- In7GaTe3Se5 [P3m1], neutral selenium vacancy (VSe) (site 3 of 5), supercell of 48 atoms: HSE06+D3(BJ) computed largest spacing between adjacent energy levels near the Fermi level 0.685 eV, computed E_LUMO − E_HOMO 0.685 eV
- Zn7SSe6 [Imm2], neutral interstitial zinc (Zn(i)), supercell of 28 atoms: DFT-r2SCAN computed largest spacing between adjacent energy levels near the Fermi level 1.157 eV, computed E_LUMO − E_HOMO 0.700 eV
- Bi2O2Se [I4/mmm], silicon at the selenium position (SiSe), 1 of 5 replaced: DFT-HSE06 computed largest spacing between adjacent energy levels near the Fermi level 0.438 eV, computed E_LUMO − E_HOMO 0.438 eV, cell spin magnetic moment 2 Bohr magnetons
- Pb4SSe2Te [Cmmm], arsenic at the selenium position (AsSe), 1 of 8 replaced: DFT-HSE06 computed largest spacing between adjacent energy levels near the Fermi level 0.568 eV, computed E_LUMO − E_HOMO 0.000 eV
- 15R-SiC [R3m], silver at the silicon position (AgSi) (site 2 of 5), 1 of 20 replaced: MS1 computed largest spacing between adjacent energy levels near the Fermi level 0.509 eV, computed E_LUMO − E_HOMO 0.000 eV; vs lab value: undoped SiC (15R, R3m): band gap = 2.99 eV (indirect, exciton gap)
- In2Ga4Te3S3, I substituting for Te (next to 3 Ga) in a sheet, 1 in 9: DFT-HSE06 computed largest spacing between adjacent energy levels near the Fermi level 2.009 eV, computed E_LUMO − E_HOMO 0.000 eV
- Li2TiTeO6 [R3], tantalum at the titanium position (TaTi), 1 of 4 replaced: DFT-HSE06 computed largest spacing between adjacent energy levels near the Fermi level 3.812 eV, computed E_LUMO − E_HOMO 0.000 eV; vs lab value: undoped Li2TiTeO6 (Pnn2): band gap = 3.67 eV
- Hf3Ge3N8 [C2]: DFT-HSE06 computed largest spacing between adjacent energy levels near the Fermi level 2.982 eV, computed E_LUMO − E_HOMO 2.982 eV
- Ga6Al2As3Sb5 [Pm]: mBEEF computed largest spacing between adjacent energy levels near the Fermi level 0.554 eV, computed E_LUMO − E_HOMO 0.554 eV
- ZnN6 [C2]: optB86b-vdW computed largest spacing between adjacent energy levels near the Fermi level 3.836 eV, computed E_LUMO − E_HOMO 3.836 eV
- arsenopyrite-type IrN2, germanium at the nitrogen position (GeN) (site 2 of 2), 1 of 32 replaced: DFT-HSE06 computed largest spacing between adjacent energy levels near the Fermi level 0.633 eV, computed E_LUMO − E_HOMO 0.000 eV
- Zn7S4Se3 [Cm]: DFT-HSE06 computed largest spacing between adjacent energy levels near the Fermi level 2.704 eV, computed E_LUMO − E_HOMO 2.704 eV
- LiNbO2 [P63/mmc]: WC computed largest spacing between adjacent energy levels near the Fermi level 1.639 eV, computed E_LUMO − E_HOMO 1.639 eV
- Al4P2AsSb [Amm2], neutral P vacancy, 48-atom cell: DFT-HSE06 computed largest spacing between adjacent energy levels near the Fermi level 0.249 eV, computed E_LUMO − E_HOMO 0.180 eV, largest atomic spin magnetic moment 0.111 Bohr magnetons
- Ba2SnTe3 [P-1], I substituting for Te (5-fold site), 1 in 18: DSH (remark: doubtful) computed largest spacing between adjacent energy levels near the Fermi level 1.509 eV, cell spin magnetic moment 1 Bohr magnetons, largest atomic spin magnetic moment 0.294 Bohr magnetons
- InAl3PAs3 [Pmm2], Zn substituting for Al (site 3 of 3), 1 in 12: DFT-r2SCAN computed largest spacing between adjacent energy levels near the Fermi level 1.533 eV, computed E_LUMO − E_HOMO 0.000 eV
- MgZn2O3 [Pm], mercury at the zinc position (HgZn) (site 4 of 4), 1 of 16 replaced: HLE16 computed largest spacing between adjacent energy levels near the Fermi level 2.960 eV, computed E_LUMO − E_HOMO 2.960 eV; vs lab value: MgZn2O3 (alloy, P63mc): band gap = 3.99 eV (film, optical transmission)
- Cd6Hg2PS7 [Cmm2], intermediate pair: LC-ωPBE computed largest spacing between adjacent energy levels near the Fermi level 2.275 eV, computed E_LUMO − E_HOMO 0.000 eV, largest atomic spin magnetic moment 0.468 Bohr magnetons
- AgNCO [Cmcm], germanium at the oxygen position (GeO), 1 of 8 replaced: DD-RSH-CAM computed largest spacing between adjacent energy levels near the Fermi level 2.329 eV, computed E_LUMO − E_HOMO 2.329 eV; vs lab value: undoped AgNCO (Cmcm): optical gap = 4.0 eV (optical)
- BiNbO4 [C2/c]: DFT (LDA) computed largest spacing between adjacent energy levels near the Fermi level 2.519 eV, computed E_LUMO − E_HOMO 2.519 eV; vs lab value: BiNbO4 (phase not stated): band gap = 2.6 eV
- SrBeSbH [P3m1], Bi substituting for Sb, 1 in 9: DFT-r2SCAN computed largest spacing between adjacent energy levels near the Fermi level 1.720 eV, computed E_LUMO − E_HOMO 1.720 eV
- ilmenite-type ZnSiO3 [R-3]: DD-r2SCANH computed largest spacing between adjacent energy levels near the Fermi level 7.525 eV, computed E_LUMO − E_HOMO 7.525 eV
- InGa2AlAs4 [Pmm2]: evGW@r2SCAN computed largest spacing between adjacent energy levels near the Fermi level 1.360 eV, computed E_LUMO − E_HOMO 1.360 eV
- GaAl3P3Sb [R3m], As substituting for P, 8.33% As: DFT-HSE06 computed largest spacing between adjacent energy levels near the Fermi level 1.204 eV, computed E_LUMO − E_HOMO 1.204 eV
- MgCdZn2Se4 [I-42m], copper at the magnesium position (CuMg), 1 of 5 replaced: DFT-PBEsol (remark: doubtful: the moment doesn't fit the electron count, so bands are partly filled on this k-mesh) computed largest spacing between adjacent energy levels near the Fermi level 0.963 eV, computed E_LUMO − E_HOMO 0.000 eV
- TeAsI [P21/m], neutral tellurium vacancy (VTe), supercell of 24 atoms: r2SCAN+D3(BJ) computed largest spacing between adjacent energy levels near the Fermi level 1.092 eV, computed E_LUMO − E_HOMO 1.092 eV
- BeZn3S2Se2 [Cmm2]: HSEsol computed largest spacing between adjacent energy levels near the Fermi level 3.126 eV, computed E_LUMO − E_HOMO 3.126 eV
- Y5Ru2O12 [C2/m]: DFT-r2SCAN computed largest spacing between adjacent energy levels near the Fermi level 0.784 eV, computed E_LUMO − E_HOMO 0.784 eV
- LiNbO3-type ZnSnO3 [R3c], ruthenium at the tin position (RuSn), 1 of 8 replaced: DFT-HSE06 (remark: doubtful) computed largest spacing between adjacent energy levels near the Fermi level 2.113 eV; vs lab value: undoped ZnSnO3 (R3c): band gap = 3.4 eV
- K2Cd3SnP4 [P1], neutral argon interstitial (Ar(i)), supercell of 30 atoms: N12-SX computed largest spacing between adjacent energy levels near the Fermi level 0.244 eV, computed E_LUMO − E_HOMO 0.244 eV
- KCdSbCl6 [P312]: optB88-vdW+SOC computed largest spacing between adjacent energy levels near the Fermi level 3.215 eV, computed E_LUMO − E_HOMO 3.215 eV
- Sb2Se2Te [R-3m], carbon at the selenium position (CSe), 1 of 14 replaced: r2SCAN0 computed largest spacing between adjacent energy levels near the Fermi level 0.872 eV